When Zr2GeC MAX phase is calculated with MACE-MPA-0 (machine-learned potential), the mean atomic volume is 16.5 Å3/atom. We ran MACE-MPA-0 (machine-learned potential) on ordered Rb2Al2.5In0.5 (Imm2, No. 44) and found that its mean atomic volume is 33.3 Å3/atom. We ran DFT (PBEsol) on Nb2WSi3C6 (P3m1, No. 156) and found that its mean atomic volume is 11.9 Å3/atom. When C6F4I2 (P21/c) is calculated with PET-MAD-S 1.6+D3(BJ) (machine-learned potential), the mean atomic volume is 17.8 Å3/atom. When it is measured, the volume is 17.39 Å³/atom (180 K, diffraction). When ordered Hg0.2Zn0.8S0.4Te0.6 (Cm, No. 8) (-0.75% biaxial strain in the (001) plane) is calculated with CHGNet 0.3.0+D3(BJ) (machine-learned potential), the mean atomic volume is 25.6 Å3/atom. When ordered In0.75Ga0.25P0.75Sb0.25 (Cm, No. 8) (-1.5% uniaxial strain along [010]) is calculated with DFT (PBEsol), the mean atomic volume is 25.8 Å3/atom. When hexagonal Laves phase Mn2Co3Ge (P6_3/mmc, No. 194) is calculated with DFT (PBEsol), the mean atomic volume is 11.9 Å3/atom. We ran DFT (PBEsol) on Ca3W2O7 (I4/mmm) and found that its mean atomic volume is 12.5 Å3/atom. We ran DFT (PBEsol) on ordered Cd0.375Zn0.625S0.75Te0.25 (P3m1, No. 156) (+0.8% biaxial strain in the (0001) plane) and found that its mean atomic volume is 23.6 Å3/atom. When MgZnGeO4 (Cm, No. 8) is calculated with DFT (PBEsol), the mean atomic volume is 11.2 Å3/atom. We ran r2SCAN meta-GGA on Mo2As3 (molybdenum arsenide) (C2/m, No. 12) (-2% uniaxial strain along [001]) and found that its mean atomic volume is 17.3 Å3/atom. We ran DFT (PBEsol) on ordered PbS0.4Se0.2Te0.4 (I4mm, No. 107) (at 6 GPa) and found that its mean atomic volume is 26.8 Å3/atom.